At the HSE06+D3(BJ) level, 6H-cadmium(II) iodide [P3m1] (remark: without LO-TO splitting) shows a highest-frequency Γ mode without LO–TO splitting of 155 cm^-1. At the DFT (PBEsol) level, Ca2Mg3Pd2 [C2/m] (+2% equibiaxial strain in (001)) (remark: without LO-TO splitting) shows a highest-frequency Γ mode without LO–TO splitting of 280 cm^-1. At the PET-OMat-S (machine-learned potential) level, Al4NAs3 [Pmm2] (with the lattice vectors of Ga4NAs3) (remark: without LO-TO splitting) shows a highest-frequency Γ mode without LO–TO splitting of 584 cm^-1. According to MACE-MPA-0 (machine-learned potential), Y2SbO2 [I4/mmm] (remark: without LO-TO splitting) has a highest-frequency Γ mode without LO–TO splitting of 508 cm^-1. At the DFT (PBEsol) level, β-TaNO (-1% equibiaxial strain in (001)) (remark: without LO-TO splitting) shows a highest-frequency Γ mode without LO–TO splitting of 846 cm^-1. In the lab, unstrained TaNO (P21/c) shows a highest zone-centre phonon of 835 cm⁻¹ (powder, Raman at ambient conditions). At the rVV10 level, HfVSe2Te2 [P2/m] (remark: without LO-TO splitting) shows a highest-frequency Γ mode without LO–TO splitting of 226 cm^-1. According to PET-MAD-S 1.6 (machine-learned potential), MoZrTa2Si2 [Fmm2] (remark: without LO-TO splitting) has a highest-frequency Γ mode without LO–TO splitting of 393 cm^-1. According to MACE-MPA-0 (machine-learned potential), Be4Te3O [P-43m] (remark: without LO-TO splitting) has a highest-frequency Γ mode without LO–TO splitting of 541 cm^-1. At the DFT (PBEsol) level, PbHfSe3 [P-1] (remark: without LO-TO splitting) shows a highest-frequency Γ mode without LO–TO splitting of 218 cm^-1. According to r2SCAN meta-GGA, BaLaTe2 [R-3m] (remark: without LO-TO splitting) has a highest-frequency Γ mode without LO–TO splitting of 135 cm^-1. According to MACE-MPA-0 (machine-learned potential), CaCu4Cd [F-43m] (remark: without LO-TO splitting) has a highest-frequency Γ mode without LO–TO splitting of 219 cm^-1. According to PET-OMAD-S (machine-learned potential), InGa3P3Sb [R3m] (on the lattice of InAl3P3Sb) (remark: without LO-TO splitting) has a highest-frequency Γ mode without LO–TO splitting of 349 cm^-1.